Simulation summary

CNb₂S (R3m, rhombohedral) / r²SCAN / cell volume per atom 13.6 Å3/atom
AuK₂Sb (R3m, rhombohedral) / r2SCAN+rVV10 / cell volume per atom 29.6 Å3/atom
Al₂CoRh (Fm3̄m, cubic) / r²SCAN / cell volume per atom 12.4 Å3/atom
HfTa2Os2 (I4/mmm) / r²SCAN / cell volume per atom 16.8 Å3/atom
B₂FeMo₂ (P4/mbm, tetragonal) / r²SCAN / cell volume per atom 10.5 Å3/atom; vs experiment: volume 10.60 Å³/atom (diffraction)
Bi₂InNaO₆ (R3, rhombohedral) / r²SCAN / cell volume per atom 14.0 Å3/atom
HMgP (C2, monoclinic) / r²SCAN / cell volume per atom 17.3 Å3/atom
Cu₂NaS₂ (R3m, rhombohedral) / r²SCAN / cell volume per atom 17.3 Å3/atom
ClSeSnTl (Pmmn, orthorhombic) / optB86b-vdW / cell volume per atom 28.4 Å3/atom
NdTaO4 (C2/c) / r²SCAN / cell volume per atom 13.3 Å3/atom; vs experiment: volume 13.12 Å³/atom (diffraction)
Ge₇Sb₂Se₁₀ (R3̄m, rhombohedral) / r2SCAN+rVV10 / cell volume per atom 24.6 Å3/atom
Cl₆HfIn₂ (P3̄m1, trigonal) / r2SCAN+rVV10 / cell volume per atom 26.9 Å3/atom
Cs₃Ge₂IPt₂ (Cmcm, orthorhombic) / r2SCAN+rVV10 / cell volume per atom 37.8 Å3/atom
AgP₂S₆Sb (P2₁, monoclinic) / r²SCAN / cell volume per atom 23.2 Å3/atom
H₂NaPd₃ (I4/mmm, tetragonal) / r²SCAN / cell volume per atom 11.4 Å3/atom
Cd₂Hg (Cmmm, orthorhombic) / r²SCAN / cell volume per atom 23.0 Å3/atom
MoTc₃Zr₂ (R3̄m, rhombohedral) / PBEsol / cell volume per atom 16.9 Å3/atom
In₂LiRhZr₂ (P4/mmm, tetragonal) / r²SCAN / cell volume per atom 19.2 Å3/atom
MnTi (Pm3̄m, cubic) / r²SCAN / cell volume per atom 13.9 Å3/atom
CuLi₃S₂ (Ibam, orthorhombic) / r2SCAN+D4 / cell volume per atom 15.8 Å3/atom
Hg2SiF6 (P212121) / r2SCAN+rVV10 / cell volume per atom 14.2 Å3/atom
BiKO₆Ti₂ (I4mm, tetragonal) / r²SCAN / cell volume per atom 13.0 Å3/atom
IrLuSi (Pnma, orthorhombic) / r²SCAN / cell volume per atom 17.0 Å3/atom; vs experiment: volume 16.97 Å³/atom (diffraction)
NbZn2Ga (P4/mmm) / r²SCAN / cell volume per atom 15.0 Å3/atom